Within DFT-PBE, orthorhombic Sc3NiC4 [Immm, No. 71] is found to have an energy of formation of -0.50 eV per atom.
C11b TaNi2 was studied in MACE-MPA-0 (machine-learned potential) (remark: without LO-TO splitting), where its top optical phonon equals 215 cm⁻¹.
hexagonal Ti2PBr [P-6m2, No. 187] ((0001)-plane biaxial strain: -1%) was studied in DFT-PBE, where its lattice constant a equals 3.315 Å, its lattice constant c equals 7.084 Å, its density equals 5.090 g/cm³, its mean distance to the nearest neighbour equals 2.536 Å, its shortest distance from P to its first shell of neighbours equals 2.459 Å and its longest distance from P to its first shell of neighbours equals 2.459 Å.
Within r2SCAN+SOC, orthorhombic Hf3Nb5N8 [Pmm2, No. 25] (remark: doubtful: it includes the strain energy of another functional's geometry) is found to have an energy of formation of -1.49 eV per atom.
Within DFT (LDA), trigonal Ta6CN2 [P312, No. 149] (+2.4% [0001] uniaxial strain) is found to have a mean transverse strain of -0.683 %.
Within PET-OMat-S (machine-learned potential), tetragonal Pd2NiSi6 [I4/mmm, No. 139] is found to have a volume of 15.3 Å³ per atom.
orthorhombic InGaN2 [Pmc2_1, No. 26] was studied in PBE+D3(BJ)+SOC, where its calculated smallest direct gap equals 0.431 eV. Experimentally, In0.5Ga0.5N (alloy, wurtzite, P63mc) has a band gap of 1.75 eV (film, 295 K, optical absorption).
Within DFT-PBE, monoclinic Sr2PdZnSi6 [Cm, No. 8] (under an applied pressure of 15 GPa) is found to have a lattice constant a of 10.37 Å, a lattice constant b of 4.196 Å, a lattice constant c of 8.310 Å, a density of 5.162 g/cm³, a mean distance to the nearest neighbour of 2.515 Å and a shortest distance from Si to its first shell of neighbours of 2.355 Å.
Within DFT-PBEsol, rhombohedral HfNbO4 [R-3m, No. 166] is found to have a density of states within about 0.2 eV of the Fermi level of 0.964 states/eV per atom.
orthorhombic Ti2TaMoSi4 [Pmm2, No. 25] was studied in DFT-PBE (remark: doubtful), where its lattice constant a equals 3.028 Å, its lattice constant b equals 8.138 Å and its lattice constant c equals 4.916 Å.
Within MACE-MPA-0 (machine-learned potential), rhombohedral Al5NP4 [R3m, No. 160] is found to have a shear modulus (Hill average) of 39.70 GPa, a Young's modulus (Hill average) of 105.3 GPa, an elastic constant C11 of 151.9 GPa, an elastic constant C12 of 77.75 GPa, an elastic constant C13 of 63.78 GPa and an elastic constant C33 of 200.1 GPa.
orthorhombic Ag2CuPb [Pmn2_1, No. 31] was studied in MS2, where its density of states within about 0.2 eV of the Fermi level equals 0.281 states/eV per atom.
orthorhombic titanium monosilicide (TiSi) [Cmmm, No. 65] ((010)-plane biaxial strain: +3%) was studied in DFT-PBEsol, where its lowest optical phonon at the zone centre (negative if imaginary) equals 185.2 cm⁻¹.
rhombohedral Li2TaVO6 [R3, No. 146] was studied in DFT-PBE, where its energy of formation equals -2.48 eV per atom.
orthorhombic WMo2ReS8 [Pmm2, No. 25] was studied in DFT (LDA), where its volume equals 16.7 Å³ per atom.
WRu [P4/mmm] was studied in DFT-PBEsol, where its volume equals 14.5 Å³ per atom.
orthorhombic Ni3AgCu2Sn2 [Pmm2, No. 25] ((001) biaxial strain, ε∥ = +3.6%, ε⊥ = 0) was studied in PET-OMat-S (machine-learned potential), where its energy relative to the unstrained cell equals 28.70 meV/atom and its mean in-plane stress, positive in tension equals 8.045 GPa.
orthorhombic In2SbCl [Pmn2_1, No. 31] (-2% [010] uniaxial strain) was studied in PET-OMat-S (machine-learned potential), where its volume equals 31.0 Å³ per atom.
A sheet of ZnSnBr6 was studied in DFT-HSE06, where its calculated smallest direct gap equals 3.231 eV.
orthorhombic GdSO4F [Pnma, No. 62] was studied in PBE+U, where its volume equals 14.1 Å³ per atom.
Within DFT-r2SCAN, rhombohedral ScV [R-3m, No. 166] (remark: doubtful) is found to have a calculated band gap of 0.00 eV.
Within DFT (LDA), Al2NP [P3m1] is found to have a bulk modulus of 123 GPa.
Within DFT-PBEsol, cubic Ca4Cl5F3 [P-43m, No. 215] is found to have a volume of 20.5 Å³ per atom.
tetragonal Na2TaNbO6 [P4/m, No. 83] was studied in HSE06@PBE, where its calculated smallest direct gap equals 4.100 eV.
hexagonal MgSc2C2 [P-6m2, No. 187] ((0001)-plane biaxial strain: -0.5%) was studied in revTPSS, where its volume equals 15.6 Å³ per atom.
orthorhombic HZO (HfZrO4) [Pmn2_1, No. 31] was studied in SevenNet-l3i5 (machine-learned potential), where its volume equals 13.0 Å³ per atom.
Within TPSS, rock-salt calcium oxide [Fm-3m, No. 225] (under an applied pressure of 3 GPa) is found to have a volume of 13.6 Å³ per atom. When CaO (Fm-3m) at ambient pressure is measured, the volume is 13.95 Å³/atom (298 K, diffraction).
monoclinic TiV2NbO8 [C2/m, No. 12] was studied in DFT-PBE, where its lattice constant a equals 9.347 Å, its lattice constant b equals 5.925 Å, its lattice constant c equals 4.674 Å, its density equals 4.756 g/cm³, its mean distance to the nearest neighbour equals 1.964 Å and its β of the conventional cell equals 90.34 °.
trigonal In3GaSe3S [P3m1, No. 156] ((0001)-plane biaxial strain: -0.8%) was studied in HSE06@PBE, where its calculated smallest direct gap equals 1.219 eV.
TaTi3Si4 [Pmmm] was studied in DFT-PBEsol, where its density of states within about 0.2 eV of the Fermi level equals 0.581 states/eV per atom.
cubic Co3Mn [Pm-3m, No. 221] ((001)-plane biaxial strain: -0.5%) was studied in DFT-PBE (remark: doubtful), where its density of states within about 0.2 eV of the Fermi level equals 2.035 states/eV per atom, its mean Fermi velocity equals 2.084 10⁵ m/s, its energy relative to the unstrained cell equals 0.689 meV/atom and its mean in-plane stress, positive in tension equals -2.177 GPa.
Within PET-OMat-S (machine-learned potential), tetragonal TiWTe8 [P422, No. 89] is found to have a volume of 29.1 Å³ per atom.